First-principles data

* Zr2SrBaSeS5 (P2_1/m, monoclinic): r2SCANh (remark: without LO-TO splitting) maximum zone-center phonon frequency (no LO-TO splitting) 373 1/cm
* SrBeC2N4 (I4/mcm, tetragonal): r2SCANh (remark: without LO-TO splitting) maximum zone-center phonon frequency (no LO-TO splitting) 2132 1/cm
* Ag2HgThTi4O12 (Immm): r2SCANh (remark: without LO-TO splitting) maximum zone-center phonon frequency (no LO-TO splitting) 792 1/cm
* KLaW2O8 (I-4): r²SCAN (remark: without LO-TO splitting) maximum zone-center phonon frequency (no LO-TO splitting) 935 1/cm
* AuSiAs (R3m): HSE06+D3 (remark: without LO-TO splitting) maximum zone-center phonon frequency (no LO-TO splitting) 503 1/cm
* wurtzite BeTe: r²SCAN (remark: without LO-TO splitting) maximum zone-center phonon frequency (no LO-TO splitting) 501 1/cm; vs experimental value: BeTe (F-43m): highest zone-centre phonon 461 cm⁻¹ (film, Raman scattering)
* Zn2SiO4 (Fddd): r²SCAN (remark: without LO-TO splitting) maximum zone-center phonon frequency (no LO-TO splitting) 972 1/cm
* Hf2TeO6 (P2_1/c, monoclinic): r2SCAN+D4 (remark: without LO-TO splitting) maximum zone-center phonon frequency (no LO-TO splitting) 801 1/cm
* VGaO4 (C2/m, monoclinic): r2SCAN+U (remark: without LO-TO splitting) maximum zone-center phonon frequency (no LO-TO splitting) 991 1/cm
* Al3Ga2P3Se3 (Pmc2_1, orthorhombic): r2SCANh (remark: without LO-TO splitting) maximum zone-center phonon frequency (no LO-TO splitting) 447 1/cm
* CaMo2O7 (P21): r2SCANh (remark: without LO-TO splitting) maximum zone-center phonon frequency (no LO-TO splitting) 1028 1/cm
* alpha-NaAlO2 (R-3m): r²SCAN (remark: without LO-TO splitting) maximum zone-center phonon frequency (no LO-TO splitting) 684 1/cm